Simulation summary

Task: estimate the HSE06@PBE result for the fluorite CdF2 (111) surface (Fm-3m, No. 225) (19.0 Å thick).
Answer: calculated Eg^dir 5.310 eV
When bulk CdF2 (Fm-3m) is measured, the smallest direct gap is 8.4 eV.

Q: What does PBE+D3(BJ) give for a 2D sheet of 2H-TaS2 (N = 2 layers)?
A: The vacuum work function is 5.92 eV.
When TaS2 (P63/mmc) is measured, the work function is 5.6 eV.

Task: estimate the rVV10 result for neutral Se on the Ge site (Se_{Ge}) (site 3 of 4) in ordered GeS0.25Se0.75 (Pm, No. 6) (32-atom simulation cell).
Answer: average nearest-neighbor outward relaxation at the defect site 0.302 Å and displacement d_max of the most displaced host atom 0.548 Å

Task: estimate the r2SCAN result for the Ti2CN (010) surface (Cmmm, No. 65) (4.2 Å thick).
Answer: average DOS within approximately ±0.2 eV of the Fermi level 0.382 states/eV per atom